Simulation summary

vdW-DF2 run on (110) anatase-type TaNO surface, 9.7 Å slab finished: theoretical Eg (direct) = 2.062 eV; vs lab value: bulk TaNO (C2/m): smallest direct gap = 2.59 eV (powder, optical)
HISS run on V-Al compound V₃Al (No. 223) finished: density of states within about 0.4 eV of the Fermi energy = 0.566 states/eV per atom, spin polarisation in the vicinity of the Fermi level = -32.56 %, largest atomic spin magnetic moment = 0.635 μ_B
DFT-LDA run on (111) L12 Pd₃Y surface (No. 221), 4.7 Å slab finished: density of states within about 0.2 eV of the Fermi energy = 0.529 states/eV per atom
r²SCAN+rVV10 run on zirconium iron boride (ZrFe₃B₂) (No. 191), point defect Cr_Fe, 1 of 18 replaced finished: density of states within about 0.4 eV of the Fermi energy = 0.539 states/eV per atom, spin polarisation in the vicinity of the Fermi level = -32.55 %, total magnetic moment per cell = 26.5 μ_B, largest atomic spin magnetic moment = 1.888 μ_B
HISS run on magnesium palladium fluoride (MgPdF₆) (No. 148), (101̄0) surface, 7.2 Å slab (remark: doubtful: it includes the strain energy of another functional's geometry) finished: surface energy per unit area = 1.77 J/m^2
r²SCAN run on lithium aluminum gallium selenide (Li₄AlGa₃Se₈) (No. 119) finished: CBM effective mass = 0.20 m₀
GGA-PBEsol run on strontium platinum tungsten oxide (SrPtWO₆) (No. 149) (remark: doubtful) finished: CBM effective mass = 2.49 m₀
SOGGA run on CrVO4-type indium vanadate, point defect Al_V, 1 of 6 replaced finished: theoretical energy separation between the highest filled and lowest empty states = 0.341 eV
r²SCAN+rVV10 run on cadmium oxide (CdO) (No. 194), (0001) surface, 7.1 Å slab finished: valence band maximum below the vacuum level = 5.49 eV
HSE run on Zr-Rh-Ga compound ZrRhGa (No. 38) finished: density of states within about 0.4 eV of the Fermi energy = 0.484 states/eV per atom
v2-sregTM run on yttrium platinum phosphide (YPtP) (No. 187), (112̄0) surface, 8.2 Å slab finished: theoretical bandgap energy = 0.00 eV
OFR2 run on ordered BaMg₁.₅Zn₀.₅ (No. 166) finished: density of states within about 0.4 eV of the Fermi energy = 0.918 states/eV per atom
vdW-DF3-opt2 run on Sr-Pb compound Sr₂Pb (No. 62) (remark: doubtful: it includes the strain energy of another functional's geometry) finished: enthalpy of formation = -0.60 eV per atom
r²SCAN run on Y-Pd-Al compound Y₂Pd₂Al (No. 127), (101) surface, 11.7 Å slab finished: surface energy per unit area = 1.30 J/m^2
HSE12s run on (010) Sc₅SeS₅ surface (No. 2), 5.5 Å slab finished: work function Φ = 3.25 eV
r²SCAN run on Ti2IrCo2PtAl2 (P-4m2), Fe substituting for Co (site 2 of 2), 25% Fe finished: density of states within about 0.4 eV of the Fermi energy = 0.321 states/eV per atom, spin polarisation in the vicinity of the Fermi level = 82.97 %, total magnetic moment per cell = 5 μ_B, largest atomic spin magnetic moment = 1.472 μ_B
BEEF-vdW run on TiNbCN (I41md), (110) surface, 4.6 Å film (remark: doubtful: it includes the strain energy of another functional's geometry) finished: surface energy per unit area = 3.04 J/m^2
r²SCAN run on Cr-Ir compound CrIr₄ (No. 87), (001) surface, 5.7 Å slab finished: magnetic moment per atom = 0.37 μB/atom
r²SCAN+SOC run on Au-Pd-Sn compound Au₂PdSn (No. 119) finished: density of states within about 0.4 eV of the Fermi energy = 0.439 states/eV per atom
r²SCAN run on La-Y-Co compound LaYCo₂ (No. 38), (010) surface, 4.0 Å slab finished: spin polarisation in the vicinity of the Fermi level = 45.83 %, largest atomic spin magnetic moment = 1.801 μ_B
r²SCAN run on Hf-Cu-Zn compound HfCuZn (No. 189), (101̄0) surface, 11.7 Å slab finished: work function Φ = 3.95 eV
HSE run on indium aluminum arsenide (InAl₂As₃) (No. 9) finished: theoretical largest spacing between adjacent energy levels near the Fermi level = 1.962 eV, theoretical energy separation between the highest filled and lowest empty states = 1.962 eV
r²SCAN run on Bi2S3O12 (C2/c), Ti substituting for Bi, 1 in 4 finished: total magnetic moment per cell = 1 μ_B
GGA-PBEsol run on dihafnium silicide (Hf₂Si), film with its surfaces parallel to the (101̄0) planes, thickness of about 12 Å, with substitution of the outermost Hf by Zr finished: density of states within about 0.2 eV of the Fermi energy = 0.768 states/eV per atom